SevenNet-0 (machine-learned potential) run on BaPb5HfO8 (space group Immm) finished: shear modulus (Hill average) = 32.56 GPa, Young's modulus (Hill average) = 86.12 GPa, highest zone-centre vibration of the computed cell = 540.8 cm⁻¹, Poisson's ratio (Hill average) = 0.322, longitudinal speed of sound in a polycrystal = 3.804 km/s, transverse speed of sound in a polycrystal = 1.947 km/s
DFT-r2SCAN run on MgFe6Ge6 (space group P6/mmm), (10-11) slab, 7.5 Å film finished: density of states within about 0.2 eV of the Fermi level = 0.513 states/eV per atom, spin polarisation near the Fermi level = -22.87 %, largest spin moment on one atom = 2.781 μB
DFT-PBEsol run on In2TeS4 (space group I4/m), (100) slab, 7.3 Å film finished: surface energy = 0.25 J/m2
DFT-PBEsol run on IrPd2Te6 (space group P-31m), (10-10) slab, 12.3 Å film finished: work function = 4.77 eV
DFT-r2SCAN run on Pt5Ni4Cu (space group P4/mmm), (110) slab, 3.8 Å film finished: density of states within about 0.2 eV of the Fermi level = 0.939 states/eV per atom, spin polarisation near the Fermi level = -59.63 %, largest spin moment on one atom = 1.116 μB
r²SCAN+D4 run on ordered CdS0.5Te0.5 (space group P3m1), Sb_S center (site 2 of 3), 1 in 9 finished: calculated widest gap near the Fermi level = 0.759 eV, calculated gap between filled and empty levels = 0.000 eV
DFT-PBEsol run on Sn3GeO5 (space group P21), V_Sn⁰ center (site 2 of 3), 36-atom cell, from the pure elements finished: defect formation energy = 2.27 eV
DFT-HSE06 run on MgZn2Se2Te (space group Imm2), Bi substituting for Mg, 1 in 5 finished: calculated widest gap near the Fermi level = 0.950 eV, calculated gap between filled and empty levels = 0.950 eV, net spin moment of the cell = 1 μB, largest spin moment on one atom = 0.320 μB
PBEsol+D3(BJ) run on AgCuAl2Te4 (space group I-42m) finished: mean electron mass = 0.09 m_e
DFT-PBEsol run on Zr2Pd9Cu (space group P4/mmm) finished: density of states within about 0.4 eV of the Fermi level = 0.655 states/eV per atom
DFT-HSE06 run on Ga2AlP2As (space group Fmmm) finished: density of states within about 0.4 eV of the Fermi level = 0.356 states/eV per atom
r²SCAN+SOC run on Sr2Cu3Se2O2 (space group I4/mmm), Se_i⁰ center, 36-atom cell, from the pure elements (remark: doubtful: it includes the strain energy of another functional's geometry) finished: defect formation energy = 2.15 eV
N12-SX run on Cs2NaScH6 (space group Fm-3m), (110) surface, 12.5 Å film finished: calculated smallest direct gap = 4.069 eV
DFT-PBEsol run on MgNiN (space group P4/mmm), (110) slab, 11.0 Å film finished: work function = 4.11 eV
r²SCAN+rVV10 run on cotunnite-type ZrO2 (space group Pnma) finished: onset of strong absorption (10 per μm) = 5.046 eV, reflectance at 589 nm = 17.67 %, refractive index at 589 nm = 2.450, extinction coefficient at 589 nm = 0.000, refractive index at 193 nm = 3.278, extinction coefficient at 193 nm = 1.093; vs experiment: ZrO2 (phase not stated): refractive index 2.2 (mean index)
DFT-HSE06 run on NaCdVO4 (space group Cmcm) finished: lattice constant a = 5.846 Å, lattice constant b = 9.154 Å, lattice constant c = 7.037 Å; vs experiment: a = 5.788, b = 9.125, c = 6.99 Å (diffraction, on the paper's own axes)